RePr3O7 (space group Cmcm, No. 63) by r2SCAN => V/N 14 A^3/atom [lab value: volume 14.09 Å³/atom (diffraction)]
PuPbTl2Se4 (space group P2/m, No. 10) by r²SCAN+rVV10 => V/N 30 A^3/atom
Ce6S5Cl (space group C2/m) by r2SCAN => V/N 24 A^3/atom
Tm2NdRb3Te6 (space group C2/m, No. 12) by r²SCAN+rVV10 => V/N 37 A^3/atom